First-principles data

Crystal  Space group  Case  Functional  Remark  Result  expt.
LN-type ZnTiO3  -  -  PBEsol  -  a 5.078 Å; c lattice constant 13.73 Å; density 5.239 g/cm^3; mean nearest-neighbour (NN) spacing 1.892 Å; mean interatomic distance between titanium and its 3 nearest neighbouring atoms 1.862 Å  a = 5.095, c = 13.718 Å (powder X-ray diffraction); ZnTiO3 (R-3): density 5.12 g/cm³ (298 K)
In2ScAlN4(010) slab  Cm  3.4 Å thick layer  PBE  -  calculated min. direct gap 1.634 eV  -
CrCo  -  (110) slab, t_film ≈ 9 Å, surface ∥ parent {100}_cubic, outermost Cr → Nb  PBEsol  -  magnetization M 0.07 μ_B/atom  -
Zr4H7O  P-43m  Sc-for-Zr substitution, 1 out of 8  PET-OMat-S (machine-learned potential)  -  substitution energy E_sub -0.54 eV  -
ZrSnS2Te2  -  sheet  PBEsol  -  a 3.705 Å; unit-cell edge length b 6.873 Å; mean nearest-neighbour (NN) spacing 2.684 Å; vertical height h between the lowest and highest atoms 3.780 Å; mean interatomic distance between tellurium and its 3 nearest neighbouring atoms 2.913 Å  -
Pb5CdS5Te  P1  neutral vacancy on the Pb sublattice (site 5 of 5), relative to the pure elements, supercell of 24 atoms  MACE-MPA-0 (machine-learned potential)  -  defect formation energy 1.61 eV  -
In6AlAs7  P1  -  AM05  -  calculated HOMO-LUMO energy gap ΔE_HL 0.026 eV  -
HfFeGe  P-62m  -  LDA  doubtful  magnetization M 0.07 μ_B/atom  -